{"compound": "Ba2HgAsBi", "space_group": "Cmc21", "method": "DFT (PBEsol)", "E_f [eV/atom]": -0.85}
{"compound": "lanthanum cobalt germanide (LaCoGe)", "space_group": "P4/nmm", "system": "biaxial ε_∥ = -1.5%, (001) plane", "method": "PBEsol+SOC", "electronic DOS in a window of about ±0.2 eV centered on the Fermi energy [states/eV per atom]": 0.568, "maximum local spin moment [μ_B]": 0.380, "maximum on-site orbital magnetic moment (absolute value) [μ_B]": 0.016}
{"compound": "hafnium aluminum fluoride (HfAl2F8)", "space_group": "C2/m", "method": "GW (G0W0@r²SCAN)", "calculated bandgap [eV]": 6.14}
{"compound": "Sr3NiBi2O9", "space_group": "P-3m1", "method": "revTPSS", "remark": "doubtful: it includes the strain energy of another functional's geometry", "E_f [eV/atom]": -1.71}
{"compound": "Mg2AsN3", "space_group": "Cmc21", "method": "hybrid DFT (HSE06)", "calculated bandgap [eV]": 4.15}
{"compound": "ScAl5B2N8", "space_group": "P3m1", "method": "DFT (r2SCAN)", "atomic volume [Å3/atom]": 9.8}
{"compound": "cobalt platinum palladium silicide (Co2Pt5Pd3Si5)", "space_group": "R3m", "method": "DFT (r2SCAN)", "E_f [eV/atom]": -0.20}
{"compound": "C7H4Br2S", "space_group": "P21/m", "method": "HSE06+D3(BJ)", "electron band mass [m_e]": 1.78}
{"compound": "intermetallic HfFe2Pd9", "space_group": "P4/mmm", "system": "biaxial ε_∥ = -1%, (110) plane", "method": "DFT (PBEsol)", "atomic volume [Å3/atom]": 14.4}
{"compound": "ZrMo2O8", "space_group": "C2/m", "method": "r²SCAN+D3(BJ)", "atomic volume [Å3/atom]": 14.5, "experimental value": "ZrMo2O8 (C2/c): volume 13.00 Å³/atom (diffraction)"}
{"compound": "potassium uranium fluoride (KUF6)", "space_group": "R-3", "method": "DFT (PBEsol)", "net magnetization [μB per atom]": 0.12}
{"compound": "intermetallic Sc2PtAl4Pb2", "space_group": "I4/mmm", "method": "SevenNet-0 (machine-learned potential)", "lowest ω_opt(Γ) (< 0 if imaginary) [1/cm]": 30.15}